Task: estimate the rSCAN result for ordered TaSi0.5Ge0.5 (space group No. 47) (under 3 GPa).
Answer: density of states N(E) averaged over approximately EF ± 0.2 eV 0.401 states/eV per atom and mean carrier speed at the Fermi energy 8.248 10⁵ m/s

Task: estimate the HSE06@PBE result for LaIn2N3 (space group No. 164) (P-3m1-type order, 17% pairs of dissimilar atoms).
Answer: calculated band-gap energy 0.94 eV

Task: estimate the PET-OMAD-S (machine-learned potential) result for CuAu-ordered In0.5Ga0.5P (space group No. 115).
Answer: K0 71 GPa

Task: estimate the DFT (PBE) result for La3AgSiS7 (space group No. 173) (biaxially strained by -1.5% in the (0001) plane, cell otherwise fixed) (remark: doubtful).
Answer: electron band mass 0.99 mₑ

Task: estimate the DFT (PBEsol) result for ordered Sn0.25Ge0.75O2 (space group No. 71) (ε_[010] = +1.6%, uniaxial).
Answer: calculated band-gap energy 1.10 eV

Task: estimate the MACE-MPA-0 (machine-learned potential) result for TaZr2W4Al (space group No. 123).
Answer: heat of formation 0.19 eV per atom

Q: What does PBE+D3(BJ) give for MoSTe (space group No. 160)?
A: The V/N is 20.0 Å³/atom.

Task: estimate the DFT (LDA) result for SbGa2N3 (space group No. 156) (remark: doubtful).
Answer: heat of formation -0.25 eV per atom

Task: estimate the DFT (PBE) result for Nb2Ni3Ga (space group P63/mmc).
Answer: V/N 13.6 Å³/atom

Q: What does DFT (LDA) give for CsTlTiF6 (space group No. 156) (ε_[11-20] = -3%, uniaxial) (remark: doubtful)?
A: The reciprocal of the direction-averaged inverse hole effective mass is 2.529 mₑ.

Task: estimate the DFT (r2SCAN) result for ordered LuGa0.5Al0.5O3 (space group No. 8).
Answer: average distance from the Lu site to the atoms in its nearest-neighbour shell 2.220 Å

Task: estimate the GFN1-xTB (tight binding) result for Al3P2As (space group No. 156) (+4.5% [1-100]/[11-20] shear strain).
Answer: energy difference ΔE with respect to the unstrained lattice 5.186 meV atom⁻¹ and stress in shear 1.718 GPa

Q: What does EAM (force field) give for PtAgAu2 (space group No. 10)?
A: The G_VRH is 33.09 GPa, the isotropic Young's modulus in the Voigt–Reuss–Hill (VRH) scheme is 92.75 GPa, the Poisson's ratio νH in the Hill approximation is 0.401, the longitudinal wave velocity of the polycrystalline aggregate is 3.358 km/s, the aggregate shear-wave velocity VS is 1.363 km/s and the elastic Debye temperature θD is 181.4 K.

Q: What does DFT (PBE) give for Pd2Ag7Cu3Sn4 (space group Pm)?
A: The calculated band-gap energy is 0.00 eV.

Q: What does DFT (PBE) give for an isolated sheet of WS2?
A: The electron affinity (EA) is 3.91 eV.

Task: estimate the DFT (PBE) result for GeSn2N4 (space group No. 11) (remark: doubtful).
Answer: reciprocal of the direction-averaged inverse hole effective mass 5.637 mₑ

Q: What does DFT (r2SCAN) give for Ba3ZrTi2O9 (space group No. 123)?
A: The heat of formation is -3.45 eV per atom.

Task: estimate the DFT (PBEsol) result for CuCrS2 (space group No. 166) (ε_[0001] = -3%, uniaxial).
Answer: V/N 17.6 Å³/atom
Experiment gives unstrained CuCrS2 (R3m) a volume of 16.35 Å³/atom (300 K, diffraction).

Q: What does LAK give for spinel CdCr2S4 (spin-paired calculation) (remark: doubtful: it includes the strain energy of another functional's geometry)?
A: The energy relative to the FM-initialized state is 2589 meV per Cr atom.

Task: estimate the DFT (r2SCAN) result for ordered Cd0.5Hg0.5Te (space group No. 115).
Answer: softest optical mode frequency at q = 0 (negative if unstable) 23.04 1/cm

Q: What does DFT (r2SCAN) give for W5MoN6 (space group Imm2) (+1.5% biaxial strain in the (001) plane)?
A: The d_max from Mo to its first coordination shell is 2.577 Å and the lattice strain perpendicular to the (001) planes is -0.871 %.

Task: estimate the DFT (LDA) result for rhombohedral GeSe.
Answer: V/N 21.5 Å³/atom
Measurements on GeSe (Pnma) find a volume of 22.57 Å³/atom (diffraction).

Q: What does rev-vdW-DF2 give for Ge2As2Te5 (space group No. 164) (ε_[11-20] = +1%, uniaxial) (remark: doubtful: the gap is so narrow that the bands may be inverted)?
A: The electron band mass is 0.06 mₑ.

Q: What does DFT (PBE) give for LuYAl2O6 (space group No. 155)?
A: The ρ_calc is 6.685 g/cm3, the mean distance to the closest neighbouring atom is 1.969 Å, the a is 5.293 Å, the length of lattice vector c is 12.71 Å and the Lu-site bond length averaged over the 3 nearest neighbours is 2.209 Å.